Calculated properties

formula	symmetry	functional	result	experiment
pyrite-type NiS2	-	r2SCAN meta-GGA	cell parameter a 5.696 Å	a = 5.676 Å (pyrite)
monazite CePO4	-	r2SCANh	cell parameter a 6.465 Å; unit-cell edge length b 7.033 Å; length of lattice vector c 8.204 Å; angle between the a and c axes 126.27 degrees	b = 7.025 Å (powder X-ray diffraction, on the paper's own axes)
CdCeCsSe3	No. 63	AM05	mean atomic volume 33.3 Å³ per atom	volume 32.91 Å³/atom (153 K, diffraction)
M'-YTaO4	P2/c	HSE06+D3	calculated bandgap 5.75 eV	optical gap 5.1 eV (at an unstated temperature, from absorption and luminescence, on a powder)
ErPdSb	F-43m	AM05	isotropic shear modulus 51.1 GPa; Young's modulus of a randomly oriented polycrystal 132 GPa; isotropic Poisson's ratio 0.287; elastic stiffness c11 164 GPa; elastic stiffness c12 72.2 GPa; elastic stiffness c13 72.2 GPa	Young's modulus 123 GPa (half-Heusler, polycrystal, PEM)
CsCl-type TlBr	Pm-3m	PBE0	ω_max(Γ) with LO-TO splitting 106 cm-1; zone-centre longitudinal optic mode frequency 106 cm-1	zone-centre LO phonon 101 cm⁻¹ (infrared reflectivity oscillator fit)
wurtzite CdS	No. 186	DFT-LDA	cell parameter a 4.075 Å; length of lattice vector c 6.636 Å	a = 4.135, c = 6.749 Å (wurtzite, 298 K)
MgCu2-type Ni2Sc	-	DFT (PBE)	cell parameter a 6.916 Å	a = 6.906 Å (diffraction)
chalcopyrite CdSiAs2	-	PBE0	static ε_r 12.5	-
γ-CuTi-type AgTi	-	r2SCAN meta-GGA	mean atomic volume 17.1 Å³ per atom	AgTi (P4/mmm): volume 17.17 Å³/atom (diffraction)
Cs2AgF4	Cmce	r2SCAN meta-GGA	mean atomic volume 21.3 Å³ per atom	Cs2AgF4 (I4/mmm): volume 21.27 Å³/atom (diffraction)
eulytite (Bi4Si3O12)	-	r2SCAN+D3	calculated bandgap 4.60 eV	optical gap 4.35 eV (single crystal, transmission cut-off wavelength)